Calculations on Sn2AsTe (space group R-3m) with PBEsol yield a formation energy of -0.16 eV per atom.

With HSE06, we obtain for Rb3AuBr2 (space group I4/mmm) a theoretical widest gap near the Fermi level of 3.485 eV and a theoretical gap between filled and empty levels of 3.485 eV.

Calculations on Pb4SnS2Se3 (space group Cm) with r²SCAN yield a shortest distance between two atoms of 2.944 Å.

As measured, bulk ZrO2 (monoclinic, P21/c) has a smallest direct gap of 5.3 eV (electron energy loss spectroscopy). With HSE06, we obtain for the (010) surface plane of zirconium(IV) oxide (ZrO2) (space group C2/m) (10.4 Å film) a theoretical smallest direct gap of 4.881 eV.

Calculations on Zn3HgGe2Te8 (space group C2) with PBEsol yield a mean distance from Hg to its 4 nearest neighbours of 2.810 Å and a mean distance from Zn to its 4 nearest neighbours of 2.647 Å.

With HSE06, we obtain for Cd3HgSe4 (space group Cm) a hole mass (harmonic mean over directions) of 0.194 m_e.

With PBEsol, we obtain for Sn4SbP2 (space group R-3m) an elastic constant C33 of 80.71 GPa, an elastic constant C44 of 43.67 GPa, a Poisson's ratio (Hill average) of 0.288, a longitudinal speed of sound in a polycrystal of 3.851 km/s, a transverse speed of sound in a polycrystal of 2.103 km/s and an elastic Debye temperature of 240.3 K.

Calculations on a neutral P-on-Ag antisite in a sheet of Ag2CdP2S6 (33-atom cell) with vdW-DF2 (remark: doubtful) yield an ionization potential of 5.50 eV.

With r²SCAN, we obtain for Si on the Al site in sodalite-type Cd4Al6O12Te (1 in 12) (remark: doubtful: the moment doesn't fit the electron count, so bands are partly filled on this k-mesh) a net spin moment of the cell of 0.723 μB and a largest spin moment on one atom of 0.028 μB.

With r²SCAN, we obtain for a neutral Ta vacancy defect in MgTaPd6 (space group P4/mmm) (32-atom cell) a mean outward shift of the defect site's first shell of neighbours of 0.011 Å and a largest shift of a host atom of 0.027 Å.

Calculations on the EuFe2Si2 (101) surface (space group I4/mmm) (7.3 Å film) with HSE06 yield a theoretical band gap of 0.00 eV.

With vdW-DF3-opt1, we obtain for a neutral P-on-Cu antisite in K2CuP (space group Cmcm) (32-atom cell) a theoretical widest gap near the Fermi level of 0.758 eV and a theoretical gap between filled and empty levels of 0.758 eV.

In the lab, Pt3Te4 (R-3m) shows a = 3.99, c = 35.4 Å (trigonal layered mitrofanovite, single crystal, hexagonal setting, synchrotron X-ray diffraction). With r²SCAN, we obtain for mitrofanovite Pt3Te4 (space group R-3m) a lattice constant a of 4.007 Å and a lattice constant c of 36.92 Å.

With r²SCAN, we obtain for the (101) surface of FeNi5 (space group P4/mmm) (11.9 Å film) a work function of 4.45 eV.

With HSE06, we obtain for the Ti3WRu2 (110) surface (space group P4/mmm) (8.7 Å film) a work function of 4.64 eV.

Calculations on the In3Al2P4As (100) surface (space group C2) (18.2 Å film) with r2SCAN+D3(BJ) (remark: doubtful: it includes the strain energy of another functional's geometry) yield a surface energy of 1.68 J/m².

With HSE06, we obtain for HgZnSSe (space group Cm) a theoretical widest gap near the Fermi level of 0.662 eV and a theoretical gap between filled and empty levels of 0.662 eV.

Calculations on MgTaRh2 (space group P4/mmm) with PBEsol yield a lattice constant a of 3.018 Å, a lattice constant c of 6.740 Å, a density of 11.12 g/cm³, a mean distance to the nearest neighbour of 2.701 Å and a shortest distance between two atoms of 2.683 Å.

Calculations on the Ta5Mo2 (001) surface (space group C2/m) (7.2 Å film) with PBEsol+DMFT yield a largest lasting moment of a d shell in the paramagnet of 0.118 μB, a largest instantaneous moment of a d shell of 1.757 μB and a mass enhancement of the quasiparticles of 1.046.

With PBEsol, we obtain for Ra2GeO4 (space group I4/mmm) (remark: doubtful: two programs disagree under PBEsol) a lowest optical phonon at the zone centre (negative if imaginary) of 65.66 cm⁻¹.

Calculations on the Ti2VO4 (100) surface (space group Fdd2) (7.1 Å film) with r²SCAN (remark: doubtful) yield a surface energy of 1.39 J/m².

Calculations on GaAl4As2Sb3 (space group R3m) with r²SCAN yield a lattice constant a of 4.224 Å and a lattice constant c of 51.72 Å.

Calculations on C on the P site in Y8As4P3S (space group R-3m) (1 in 6) with HSE06 yield a density of states within about 0.4 eV of the Fermi level of 0.098 states/eV per atom.

Calculations on the La2Sb (101) surface (space group P4/nmm) (4.1 Å film) with HSE03 yield a work function of 2.67 eV.

With PBEsol, we obtain for neutral Au on the In site in Ca3AuIn3Ge2 (space group P31m) (27-atom cell, from the pure elements) a formation energy of -0.17 eV.

Calculations on a neutral Ru vacancy (site 2 of 4) in Ti2Ru4PtAl3 (space group R3m) (30-atom cell) with r²SCAN yield a mean outward shift of the defect site's first shell of neighbours of -0.027 Å and a largest shift of a host atom of 0.104 Å.

Calculations on the ScZrS (100) surface (space group P4/nmm) (3.6 Å film) with r²SCAN yield a mean distance to the nearest neighbour of 2.573 Å, a distance between the film's outermost nuclei of 2.340 Å and a shortest distance between two atoms of 2.479 Å.

With AM05, we obtain for Cu3AgPb2Te6 (space group P1) a density of states within about 0.4 eV of the Fermi level of 0.523 states/eV per atom.

With WC, we obtain for RuBi2 (space group Pnnm) a density of states within about 0.4 eV of the Fermi level of 0.463 states/eV per atom.

With r²SCAN, we obtain for Au on the Pt site in Mn2PtNi5 (space group Pbam) (1 in 4) a substitution energy of 0.72 eV.

With PBEsol, we obtain for a neutral Fe vacancy defect in TaFe2Al (space group P4/mmm) (32-atom cell, from the pure elements) a formation energy of 1.70 eV.

Calculations on a neutral Cu vacancy defect (site 1 of 2) in Cu3VSe2Te2 (space group Cmm2) (32-atom cell, from the pure elements) with HSE06 (remark: doubtful: it includes the strain energy of another functional's geometry) yield a formation energy of 1.39 eV.